Computed values

With LDA, we obtain for cubic diamond (C) a calculated Eg (direct) of 5.626 eV. As measured, C (Fd-3m) has a smallest direct gap of 7.4 eV (diamond, single crystal, 300 K, type IIa, optical).

With HSE06@PBE, we obtain for hexagonal GeSb4Te7 [P-3m1] (-1% biaxial strain in the (0001) plane) (remark: doubtful: the step to a band edge, which was taken from another method's bands, may not hold here) a calculated Eg (direct) of 0.356 eV.

With AM05, we obtain for ZnSiN2 [P3m1] (+2.4% biaxial strain in the (0001) plane, other dimensions held) a calculated Eg (direct) of 0.492 eV.

With PBEsol0, we obtain for AlGa4NP4 [R3m] a calculated Eg (direct) of 1.544 eV.

With r2SCAN, we obtain for Al4P3As [Cm] (-1.2% uniaxial strain along [010]) a calculated Eg (direct) of 1.975 eV.

Calculations on LaAlInN3 [P3m1] (on the lattice of YAlInN3) with GW (G0W0@PBE) yield a calculated Eg (direct) of 0.794 eV.

With HSE06@PBE, we obtain for LiNaP2F12 [R-3m] (on the lattice of NaLiSb2F12) a calculated Eg (direct) of 8.899 eV.

With HSE06, we obtain for FeSi-type RuSi [P213] a calculated Eg (direct) of 0.866 eV. In the lab, it shows a band gap of 0.31 eV (activated resistivity).

Calculations on a 2D sheet of Sb6STe8 (+1.6% biaxial strain in its plane) with PBEsol yield a calculated Eg (direct) of 0.713 eV.

With HSEsol, we obtain for Sc5SbSe2Te7 [P3m1] a calculated Eg (direct) of 0.603 eV.

With PBE, we obtain for Al4GaInN6 [Cm] (-2.25% uniaxial strain along [100], other dimensions held) a calculated Eg (direct) of 2.616 eV.

With LDA, we obtain for α-Si3N4 [P31c] a calculated Eg (direct) of 4.507 eV. In the lab, it shows an optical gap of 5.6 eV (powder, diffuse reflectance edge).